Relaxed structures from a DFT study of Au on Hf's site in HfSiO4 (I41/amd)

They can include metastable forms and reference structures, such as a clean host or a free molecule. Learned potentials proposed many of the starting structures, and made any amorphous part.

A periodic cell (AuHf41O168Si42, charge -1), relaxed in r2SCAN:
252
Lattice="-13.1625 0 5.9708 -6.5812 -13.1625 0 3.2906 3.2906 14.927" pbc="T T T"
O -4.547 -8.225 0.447
Si -3.296 -4.94 0.745
O -6.582 -10.312 1.039
O -6.58 -12.711 1.171
O -9.867 -12.734 1.821
O -3.29 -6.146 1.84
O -3.295 -3.717 1.821
Si -6.582 -11.463 2.217
Si -6.582 -4.991 2.217
Hf -3.289 -1.644 2.236
O -5.362 -1.648 2.648
O -1.214 -1.637 2.648
O -7.924 -8.228 2.924
O -5.251 -8.228 2.922
O -11.952 -11.528 3.323
O -7.796 -11.463 3.306
O -5.37 -11.462 3.307
O -7.796 -4.992 3.306
O -5.369 -4.99 3.306
Hf -9.875 -11.509 3.73
Hf -9.876 -4.945 3.732
Hf -3.288 -4.941 3.727
Si -6.58 -1.654 3.727
Si -6.587 -8.228 3.794
O -9.869 -2.867 4.142
O -3.29 -2.86 4.139
O -3.287 -0.426 4.14
O -9.964 -9.458 4.19
O -9.964 -6.996 4.19
O -3.213 -6.994 4.188
O -13.181 -9.443 4.819
O -13.181 -7.013 4.82
O -6.58 -2.873 4.799
O -6.585 -0.436 4.807
O 0.002 -0.416 4.802
O -6.587 -9.445 4.894
O -6.586 -7.01 4.891
Hf -13.166 -11.518 5.224
Hf -6.583 -11.496 5.229
Si -9.914 -8.227 5.249
Hf -6.584 -4.957 5.224
Hf -13.166 -4.934 5.228
Si -9.87 -1.65 5.221
Si -3.288 -1.644 5.218
O -17.663 -11.53 5.621
O -15.238 -11.513 5.64
O -11.098 -11.529 5.644
O -8.66 -11.515 5.632
O -11.098 -4.919 5.649
O -8.662 -4.933 5.633
O -4.503 -4.93 5.63
O -2.061 -4.916 5.641
O -15.304 -8.225 6.301
O -11.122 -8.225 6.338
O -8.687 -8.226 6.319
O -4.495 -8.228 6.317
O -11.086 -1.647 6.301
O -8.654 -1.647 6.301
O -4.505 -1.644 6.296
O -2.07 -1.644 6.297
Si -16.459 -11.512 6.717
Si -9.875 -11.514 6.713
Hf -13.203 -8.224 6.725
Hf -6.59 -8.226 6.733
Si -9.875 -4.93 6.718
Si -3.285 -4.931 6.708
Hf -13.161 -1.625 6.715
Hf -6.581 -1.647 6.709
O -13.172 -10.3 7.131
O -13.17 -6.146 7.134
O -6.594 -6.146 7.146
O -13.164 -3.708 7.131
O -6.592 -3.713 7.121
O -6.586 0.428 7.128
O 0.003 0.424 7.132
O -6.585 -10.307 7.156
O -16.454 -10.306 7.809
O -9.874 -10.302 7.798
O -9.875 -6.144 7.802
O -3.286 -6.15 7.786
O -9.867 -3.715 7.799
O -3.289 -3.712 7.785
O -9.876 0.429 7.793
O -3.287 0.431 7.787
Si -13.167 -11.517 8.208
Hf -9.886 -8.223 8.213
Hf -3.288 -8.232 8.208
Si -13.162 -4.925 8.21
Si -6.591 -4.923 8.206
Hf -9.87 -1.641 8.208
Hf -3.287 -1.639 8.204
Si 0 1.634 8.218
Hf -16.493 -8.226 8.269
O -14.38 -8.226 8.617
O -11.953 -8.224 8.636
O -7.807 -8.221 8.631
O -5.368 -8.226 8.63
O -11.943 -1.638 8.618
O -7.797 -1.647 8.618
O -5.367 -1.645 8.616
O -1.207 -1.647 8.615
O -14.379 -11.521 9.291
O -11.948 -11.513 9.285
O -14.374 -4.923 9.293
O -11.943 -4.93 9.29
O -7.8 -4.922 9.293
O -5.367 -4.923 9.266
O -1.218 1.632 9.295
O 1.218 1.634 9.295
Hf -16.454 -11.51 9.701
Hf -9.873 -11.512 9.697
Si -13.173 -8.225 9.706
Si -6.587 -8.227 9.705
Hf -9.866 -4.932 9.707
Hf -3.282 -4.934 9.674
Si -13.16 -1.634 9.697
Si -6.581 -1.642 9.699
Si 0.008 -1.647 9.699
O -9.872 -9.439 10.118
O -9.869 -7.004 10.121
O -3.287 -7.026 10.101
O -9.868 -2.859 10.116
O -3.285 -2.844 10.099
O -9.87 -0.427 10.113
O -3.291 -0.416 10.083
O -16.376 -9.459 10.159
O -13.169 -9.441 10.788
O -6.598 -9.45 10.776
O -13.168 -7.007 10.785
O -6.584 -7.01 10.786
O -13.155 -2.851 10.776
O -6.581 -2.856 10.783
O -6.592 -0.422 10.771
O 0.017 -0.427 10.773
Si -16.434 -8.226 11.215
Si -9.867 -8.223 11.198
Si -3.288 -8.25 11.175
Hf -13.154 -4.931 11.191
Hf -6.556 -4.932 11.188
Si -9.865 -1.642 11.194
Si -3.288 -1.623 11.174
Hf -6.583 1.645 11.194
Hf 0 1.642 11.196
O -4.503 -4.936 11.517
O -2.066 -4.937 11.513
O -17.668 -11.527 11.604
O -15.231 -11.536 11.613
O -11.07 -4.933 11.61
O -8.634 -4.935 11.62
O -4.507 1.646 11.605
O -2.076 1.645 11.606
O 2.078 1.647 11.605
O -4.519 -8.307 12.232
O -4.519 -1.566 12.232
O -2.058 -1.564 12.231
O -15.225 -8.227 12.305
O -11.082 -8.223 12.277
O -8.649 -8.222 12.277
O -11.081 -1.644 12.274
O -8.649 -1.648 12.275
Si -3.283 -4.937 12.605
Hf -13.156 -8.226 12.694
Hf -6.571 -8.229 12.69
Si -9.853 -4.937 12.692
Hf -13.155 -1.641 12.681
Hf -6.57 -1.642 12.687
Hf -0.007 -1.645 12.686
Si -9.871 1.635 12.684
Si -3.291 1.647 12.687
O -13.156 -10.301 13.104
O -6.588 -10.303 13.099
O -13.136 -6.15 13.091
O -6.506 -6.149 13.116
O -13.133 -3.716 13.089
O -6.508 -3.721 13.115
O -6.585 0.43 13.096
O 0.01 0.431 13.098
O -3.284 -6.272 13.489
O -3.285 -3.601 13.489
O -16.453 -10.311 13.76
O -9.87 -10.297 13.765
O -9.851 -6.152 13.773
O -9.851 -3.722 13.773
O -9.872 0.421 13.768
O -3.29 0.439 13.774
Hf -3.289 -8.211 14.129
Hf -3.289 -1.661 14.129
Hf -9.864 -8.23 14.183
Si -13.13 -4.933 14.169
Si -6.502 -4.935 14.201
Hf -9.864 -1.651 14.183
Si -6.579 1.643 14.18
Si 0.001 1.645 14.179
O -14.368 -8.226 14.599
O -11.937 -8.222 14.594
O -7.795 -8.219 14.597
O -5.369 -8.237 14.578
O -11.938 -1.651 14.59
O -7.795 -1.654 14.597
O -5.369 -1.636 14.578
O -1.21 -1.635 14.577
O -14.357 -4.933 15.227
O -11.92 -4.936 15.255
O -7.738 -4.937 15.258
O -7.795 1.64 15.259
O -5.362 1.638 15.258
O -1.215 1.644 15.258
O 1.217 1.647 15.259
O -5.332 -4.935 15.379
Au -3.294 -4.936 15.597
Si -13.151 -8.229 15.676
Si -6.574 -8.222 15.674
Hf -9.841 -4.94 15.68
Si -6.574 -1.652 15.674
Hf -9.87 1.637 15.668
Hf -3.29 1.624 15.671
O -3.291 -2.851 15.966
O -16.45 -9.458 16.056
O -9.872 -9.451 16.086
O -9.867 -7.016 16.089
O -9.867 -2.868 16.089
O -3.289 -0.452 16.098
O -9.871 -0.437 16.088
O -13.14 -9.452 16.745
O -13.152 -7.014 16.757
O -6.586 -7.016 16.768
O -13.155 -2.862 16.751
O -6.585 -2.858 16.768
O -6.577 -0.431 16.75
Si -9.874 -8.235 17.166
Hf -13.172 -4.937 17.152
Hf -6.554 -4.936 17.23
Si -9.874 -1.651 17.169
Hf -6.578 1.64 17.163
O -11.104 -4.938 17.589
O -8.673 -4.938 17.577
O -8.653 1.64 17.578
O -4.504 1.636 17.573
O -15.219 -8.31 18.203
O -11.091 -8.228 18.247
O -11.092 -1.653 18.246
O -8.661 -1.643 18.251
Hf -13.168 -8.231 18.66
Si -9.886 -4.937 18.663
Si -9.87 1.642 18.658
O -13.236 -6.152 19.085
O -13.236 -3.723 19.082
O -6.572 2.854 19.066
O -9.876 0.425 19.737
O -9.869 2.851 19.745
Si -13.246 -4.936 20.168
O -11.947 -1.652 20.567

A periodic cell (AuHf41O168Si42, charge +3), relaxed in r2SCAN with forces of up to 0.12 eV/Å left:
252
Lattice="-13.1625 0 5.9708 -6.5812 -13.1625 0 3.2906 3.2906 14.927" pbc="T T T"
Si -3.307 -4.961 0.748
O -6.605 -10.245 1.147
O -6.588 -12.655 1.157
O -9.877 -12.723 1.834
O -3.354 -6.183 1.841
O -3.295 -3.739 1.823
Hf -3.29 -1.645 2.228
Si -6.595 -11.485 2.274
Si -6.602 -4.958 2.264
O -5.37 -1.653 2.646
O -1.214 -1.625 2.637
O -5.342 -8.216 2.661
O -7.813 -8.279 2.81
O -11.957 -11.487 3.326
O -7.809 -11.472 3.338
O -5.372 -11.479 3.332
O -7.808 -4.964 3.334
O -5.373 -4.976 3.312
Hf -9.886 -11.529 3.74
Hf -9.883 -4.92 3.736
Hf -3.293 -4.907 3.732
Si -6.583 -1.645 3.732
Si -6.514 -8.232 3.864
O -9.871 -9.431 4.145
O -9.863 -7.017 4.141
O -9.872 -2.862 4.146
O -3.294 -2.854 4.131
O -3.297 -0.426 4.137
O -3.274 -7.018 4.178
O -13.233 -9.425 4.836
O -13.238 -7.029 4.828
O -6.533 -6.99 4.846
O -6.581 -2.861 4.81
O -6.59 -0.424 4.806
O 0.002 -0.426 4.802
O -6.509 -9.46 4.862
Hf -13.184 -11.526 5.226
Si -9.841 -8.222 5.234
Hf -13.177 -4.93 5.222
Si -9.871 -1.641 5.224
Si -3.293 -1.64 5.218
Hf -6.583 -11.548 5.258
Hf -6.584 -4.901 5.253
O -17.697 -11.488 5.636
O -15.262 -11.474 5.641
O -11.1 -11.493 5.638
O -8.663 -11.51 5.639
O -11.098 -4.954 5.635
O -8.661 -4.938 5.638
O -4.503 -4.931 5.622
O -2.069 -4.936 5.617
O -11.078 -8.219 6.292
O -8.626 -8.225 6.304
O -4.5 -8.225 6.33
O -11.09 -1.638 6.3
O -8.655 -1.637 6.304
O -4.51 -1.638 6.295
O -2.073 -1.642 6.289
O -15.724 -8.207 6.357
Si -16.482 -11.478 6.721
Si -9.88 -11.505 6.719
Hf -13.072 -8.225 6.686
Si -9.878 -4.938 6.717
Si -3.283 -4.938 6.698
Hf -13.161 -1.644 6.717
Hf -6.579 -1.632 6.724
Hf -6.557 -8.225 6.796
O -13.181 -10.276 7.131
O -6.586 -10.304 7.15
O -13.177 -6.169 7.123
O -6.576 -6.142 7.143
O -13.172 -3.724 7.118
O -6.581 -3.712 7.13
O -6.59 0.45 7.12
O 0.005 0.43 7.124
O -9.868 -10.286 7.796
O -16.526 -10.249 7.807
O -9.868 -6.157 7.794
O -3.287 -6.154 7.783
O -9.878 -3.717 7.79
O -3.29 -3.72 7.775
O -3.3 0.44 7.795
O -9.883 0.463 7.799
Si -13.169 -11.503 8.208
Hf -9.831 -8.222 8.234
Hf -3.267 -8.24 8.228
Si -13.168 -4.941 8.199
Si -6.58 -4.924 8.218
Hf -9.867 -1.639 8.198
Hf -3.285 -1.636 8.19
Si 0.001 1.636 8.22
Hf -16.295 -8.221 8.367
O -14.311 -8.228 8.586
O -11.909 -8.229 8.598
O -7.773 -8.213 8.64
O -5.357 -8.232 8.639
O -11.949 -1.622 8.603
O -7.792 -1.629 8.622
O -5.361 -1.647 8.616
O -1.211 -1.621 8.595
O -14.391 -11.496 9.28
O -11.951 -11.506 9.284
O -14.391 -4.956 9.269
O -11.95 -4.94 9.273
O -7.795 -4.925 9.294
O -5.362 -4.927 9.296
O -1.218 1.632 9.294
O 1.221 1.637 9.292
Hf -3.286 -4.935 9.635
Hf -16.457 -11.543 9.711
Si -13.096 -8.23 9.702
Si -6.563 -8.221 9.731
Hf -9.869 -4.93 9.693
Si -13.161 -1.64 9.689
Si -6.573 -1.641 9.7
Si 0.005 -1.63 9.673
Hf -3.291 1.646 9.699
O -9.854 -9.438 10.116
O -9.853 -7.009 10.114
O -3.323 -7.023 10.119
O -9.867 -2.859 10.101
O -3.246 -2.868 10.088
O -9.87 -0.432 10.107
O -3.315 -0.429 10.112
O -16.436 -9.433 10.151
O -13.147 -9.445 10.769
O -6.594 -9.447 10.788
O -13.145 -7.011 10.757
O -6.557 -7.001 10.799
O -13.161 -2.862 10.755
O -6.578 -2.855 10.785
O -6.555 -0.428 10.786
O 0.012 -0.425 10.772
Si -3.297 -8.268 11.173
Si -9.853 -8.222 11.198
Hf -13.151 -4.935 11.169
Hf -6.578 -4.926 11.188
Si -9.867 -1.652 11.188
Si -3.275 -1.659 11.168
Hf -6.575 1.644 11.193
Hf 0.006 1.654 11.191
Si -16.435 -8.226 11.251
O -2.056 -5.052 11.477
O -17.663 -11.53 11.606
O -15.231 -11.53 11.601
O -11.072 -4.933 11.591
O -8.633 -4.931 11.609
O -4.491 -4.818 11.611
O -2.069 1.647 11.609
O 2.077 1.635 11.604
O -4.503 1.654 11.608
O -4.519 -8.34 12.241
O -15.212 -8.228 12.296
O -11.073 -8.226 12.271
O -8.642 -8.22 12.282
O -4.461 -1.728 12.297
O -11.081 -1.647 12.265
O -8.648 -1.649 12.268
O -2.065 -1.598 12.259
Si -3.243 -5.139 12.556
Hf 0.016 -1.603 12.649
Hf -13.139 -8.232 12.689
Hf -6.574 -8.239 12.695
Si -9.859 -4.933 12.673
Hf -13.158 -1.649 12.672
Hf -6.587 -1.646 12.682
Si -9.863 1.637 12.685
Si -3.284 1.678 12.678
O -13.155 -10.309 13.095
O -6.589 -10.303 13.105
O -13.14 -6.158 13.061
O -6.519 -6.155 13.106
O -13.142 -3.717 13.061
O -6.541 -3.718 13.112
O -6.559 0.417 13.098
O 0 0.429 13.104
O -3.381 -6.319 13.572
O -2.791 -3.829 13.634
O -16.445 -10.306 13.756
O -9.862 -10.293 13.779
O -9.852 -6.143 13.764
O -9.852 -3.725 13.765
O -9.859 0.422 13.765
O -3.289 0.451 13.766
Hf -3.308 -8.271 14.124
Si -13.146 -4.938 14.123
Hf -3.276 -1.533 14.131
Hf -9.86 -8.218 14.177
Si -6.527 -4.942 14.166
Hf -9.866 -1.646 14.172
Si -6.571 1.637 14.176
Si -0.002 1.648 14.183
O -14.362 -8.227 14.595
O -11.931 -8.234 14.582
O -7.796 -8.214 14.602
O -5.364 -8.234 14.594
O -1.929 -4.483 14.618
O -7.779 -1.66 14.586
O -5.339 -1.662 14.587
O -1.238 -1.665 14.593
O -11.936 -1.638 14.573
O -14.363 -4.935 15.194
O -11.937 -4.941 15.219
O -7.731 -4.946 15.27
O -5.327 -4.909 15.321
O -7.785 1.63 15.258
O -5.351 1.631 15.255
O -1.222 1.635 15.262
O 1.214 1.648 15.262
Hf -9.887 -4.939 15.636
Si -13.143 -8.24 15.667
Si -6.578 -8.219 15.677
Si -6.565 -1.662 15.668
Hf -9.866 1.627 15.664
Hf -3.292 1.677 15.693
O -16.435 -9.465 16.051
O -9.872 -9.435 16.098
O -9.871 -6.998 16.084
Au -3.416 -4.931 16.085
O -9.865 -2.885 16.083
O -3.39 -2.896 16.052
O -3.289 -0.494 16.07
O -9.858 -0.449 16.08
O -13.14 -9.456 16.747
O -13.137 -7.021 16.74
O -13.168 -2.857 16.703
O -6.573 -6.993 16.756
O -6.573 -2.884 16.752
O -6.568 -0.449 16.754
Hf -13.168 -4.94 17.053
Si -9.881 -8.21 17.171
Hf -6.709 -4.938 17.206
Si -9.867 -1.663 17.157
Hf -6.584 1.636 17.157
O -11.135 -4.952 17.561
O -8.707 -4.938 17.595
O -8.651 1.627 17.576
O -4.503 1.628 17.572
O -15.234 -8.3 18.211
O -11.086 -1.654 18.236
O -8.659 -1.677 18.249
O -11.098 -8.212 18.252
Hf -13.177 -8.247 18.649
Si -9.948 -4.941 18.656
Si -9.87 1.624 18.651
O -13.323 -6.149 19.042
O -13.208 -3.684 18.964
O -6.579 2.863 19.068
O -9.877 0.411 19.737
O -9.868 2.828 19.748
Si -13.355 -4.879 19.996
O -11.966 -1.679 20.561

A periodic cell (AuHf41O168Si42, charge -3), relaxed in r2SCAN:
252
Lattice="-13.1625 0 5.9708 -6.5812 -13.1625 0 3.2906 3.2906 14.927" pbc="T T T"
O -4.305 -8.224 0.403
Si -3.29 -4.936 0.748
O -6.581 -10.505 1.09
O -6.579 -12.886 1.249
O -9.856 -12.742 1.818
O -3.303 -3.712 1.822
O -3.265 -6.13 1.851
Si -6.58 -11.603 2.242
Si -6.582 -4.853 2.243
Hf -3.29 -1.645 2.242
O -1.227 -1.703 2.671
O -5.353 -1.588 2.671
O -7.959 -8.226 2.962
O -5.195 -8.227 2.96
O -11.95 -11.537 3.316
O -7.793 -11.542 3.34
O -7.796 -4.91 3.34
O -5.369 -4.912 3.341
Hf -9.869 -11.507 3.731
Hf -9.872 -4.949 3.733
Hf -3.297 -4.948 3.739
Si -6.578 -1.624 3.735
Si -6.576 -8.227 3.756
O -9.871 -2.863 4.14
O -3.279 -0.428 4.149
O -9.957 -9.474 4.194
O -9.958 -6.981 4.197
O -3.195 -6.98 4.198
O -3.298 -2.864 4.151
O -13.1 -9.452 4.793
O -13.1 -7.001 4.794
O -6.578 -2.846 4.81
O -6.584 -0.419 4.828
O -0.004 -0.445 4.811
O -6.574 -9.453 4.869
O -6.576 -7.002 4.869
Hf -13.159 -11.508 5.225
Hf -6.581 -11.504 5.222
Si -9.877 -8.229 5.225
Hf -13.161 -4.947 5.221
Hf -6.583 -4.95 5.224
Si -9.871 -1.652 5.223
Si -3.29 -1.646 5.225
O -17.646 -11.54 5.616
O -15.224 -11.509 5.649
O -11.092 -11.545 5.647
O -8.655 -11.517 5.647
O -8.659 -4.932 5.648
O -4.508 -4.933 5.65
O -11.095 -4.908 5.65
O -2.068 -4.91 5.657
O -15.088 -8.23 6.214
O -11.069 -8.23 6.34
O -8.656 -8.229 6.304
O -4.488 -8.228 6.309
O -11.083 -1.67 6.306
O -8.655 -1.65 6.302
O -4.506 -1.641 6.305
O -2.075 -1.649 6.307
Si -16.452 -11.518 6.717
Si -9.873 -11.521 6.717
Hf -13.133 -8.232 6.725
Hf -6.575 -8.227 6.702
Si -9.876 -4.933 6.722
Si -3.292 -4.932 6.726
Hf -13.165 -1.676 6.709
Hf -6.583 -1.646 6.712
O -13.141 -10.31 7.134
O -13.146 -6.162 7.137
O -6.591 -6.151 7.148
O -13.168 -3.74 7.128
O -6.591 -3.715 7.128
O -6.585 0.421 7.14
O 0.002 0.424 7.131
O -6.581 -10.305 7.15
O -16.43 -10.326 7.821
O -9.872 -10.307 7.801
O -9.876 -6.151 7.8
O -3.291 -6.151 7.8
O -9.867 -3.721 7.807
O -3.299 -3.714 7.801
O -9.878 0.415 7.787
O -3.288 0.426 7.794
Si -13.159 -11.523 8.213
Hf -16.497 -8.227 8.2
Hf -9.867 -8.227 8.205
Hf -3.289 -8.228 8.21
Si -13.162 -4.947 8.212
Si -6.591 -4.929 8.21
Hf -9.879 -1.647 8.211
Hf -3.293 -1.646 8.218
Si 0.001 1.637 8.213
O -14.369 -8.234 8.608
O -7.8 -8.227 8.618
O -5.365 -8.234 8.62
O -11.935 -1.703 8.645
O -7.803 -1.65 8.618
O -5.37 -1.641 8.62
O -1.216 -1.641 8.62
O -11.932 -8.233 8.652
O -18.528 -11.545 9.309
O -14.372 -11.527 9.294
O -11.942 -11.518 9.291
O -14.373 -4.928 9.297
O -11.945 -4.941 9.289
O -7.804 -4.928 9.293
O -5.37 -4.926 9.274
O -1.217 1.629 9.29
O 1.219 1.64 9.29
Hf -16.455 -11.504 9.704
Si -13.174 -8.233 9.702
Si -6.584 -8.233 9.695
Hf -9.871 -4.937 9.707
Hf -3.297 -4.937 9.72
Si -13.164 -1.666 9.705
Si -6.588 -1.643 9.698
Si 0.002 -1.641 9.698
Hf -3.288 1.643 9.702
O -9.86 -9.447 10.118
O -9.866 -7.011 10.117
O -3.292 -7.026 10.112
O -9.864 -2.864 10.125
O -3.292 -2.845 10.113
O -9.866 -0.431 10.11
O -3.293 -0.421 10.089
O -16.359 -9.474 10.169
O -6.608 -9.455 10.765
O -13.17 -9.448 10.786
O -13.172 -7.016 10.783
O -6.584 -7.014 10.769
O -13.161 -2.872 10.797
O -6.588 -2.857 10.773
O -6.604 -0.422 10.769
O 0.025 -0.421 10.769
Si -16.429 -8.227 11.199
Si -9.868 -8.229 11.194
Si -3.29 -8.248 11.191
Hf -13.172 -4.942 11.196
Hf -6.57 -4.937 11.194
Si -9.868 -1.641 11.195
Si -3.292 -1.624 11.194
Hf -6.584 1.641 11.196
Hf 0.002 1.644 11.197
O -17.667 -11.528 11.615
O -15.229 -11.546 11.619
O -11.102 -4.938 11.593
O -8.673 -4.937 11.611
O -4.518 -4.934 11.552
O -2.07 -4.935 11.551
O -4.507 1.641 11.608
O -2.077 1.636 11.606
O 2.078 1.655 11.607
O -4.538 -8.322 12.22
O -4.538 -1.552 12.224
O -2.045 -1.551 12.225
O -15.226 -8.227 12.305
O -11.093 -8.233 12.262
O -8.656 -8.222 12.275
O -11.09 -1.633 12.267
O -8.657 -1.639 12.279
Hf -13.163 -8.229 12.689
Hf -6.568 -8.224 12.681
Si -9.896 -4.935 12.685
Si -3.293 -4.936 12.665
Hf -13.162 -1.645 12.684
Hf -6.569 -1.648 12.686
Hf -0.012 -1.65 12.688
Si -9.869 1.636 12.688
Si -3.291 1.637 12.692
O -13.162 -10.301 13.102
O -6.596 -10.306 13.094
O -13.16 -6.153 13.099
O -6.605 -6.15 13.076
O -13.155 -3.718 13.103
O -6.608 -3.722 13.076
O -6.591 0.434 13.098
O 0.015 0.433 13.095
O -3.293 -6.319 13.459
O -3.293 -3.553 13.46
O -9.874 -10.286 13.747
O -9.934 -6.161 13.747
O -9.933 -3.706 13.745
O -16.448 -10.308 13.761
O -9.875 0.424 13.772
O -3.291 0.439 13.783
Hf -9.87 -8.215 14.176
Hf -3.29 -8.182 14.188
Si -13.171 -4.936 14.178
Si -6.667 -4.936 14.173
Hf -9.873 -1.651 14.181
Hf -3.291 -1.691 14.193
Si -6.583 1.645 14.181
Si 0 1.645 14.179
O -5.388 -8.251 14.566
O -14.373 -8.232 14.599
O -11.947 -8.227 14.584
O -7.808 -8.218 14.601
O -7.811 -1.652 14.603
O -11.948 -1.641 14.585
O -5.389 -1.623 14.569
O -1.193 -1.621 14.572
O -14.393 -4.935 15.237
O -7.951 -4.935 15.16
O -11.968 -4.936 15.268
O -5.568 -4.932 15.322
O -7.8 1.644 15.257
O 1.213 1.628 15.258
O -5.369 1.659 15.257
O -1.215 1.662 15.257
Si -13.156 -8.23 15.673
Si -6.58 -8.227 15.671
Hf -9.901 -4.932 15.685
Au -3.291 -4.939 15.674
Si -6.582 -1.644 15.673
Hf -9.87 1.649 15.672
Hf -3.289 1.673 15.666
O -3.291 -2.661 16.02
O -16.45 -9.452 16.056
O -9.879 -9.424 16.078
O -9.892 -7.006 16.089
O -9.893 -2.85 16.084
O -9.878 -0.422 16.09
O -3.291 -0.281 16.175
O -13.137 -9.45 16.744
O -13.157 -7.013 16.745
O -13.163 -2.858 16.742
O -6.573 -0.415 16.741
O -6.602 -7.032 16.772
O -6.604 -2.837 16.775
Si -9.877 -8.219 17.168
Hf -13.18 -4.937 17.172
Hf -6.53 -4.936 17.152
Si -9.878 -1.638 17.168
Hf -6.573 1.647 17.169
O -8.65 -4.932 17.547
O -11.085 -4.932 17.598
O -8.653 1.649 17.578
O -4.513 1.699 17.597
O -15.207 -8.32 18.194
O -11.092 -1.648 18.247
O -8.659 -1.625 18.242
O -11.089 -8.224 18.251
Hf -13.175 -8.225 18.659
Si -9.839 -4.935 18.651
Si -9.869 1.655 18.662
O -13.145 -6.152 19.054
O -13.144 -3.721 19.052
O -6.576 2.857 19.076
O -9.874 0.417 19.721
O -9.869 2.852 19.755
Si -13.08 -4.936 20.148
O -11.935 -1.656 20.575
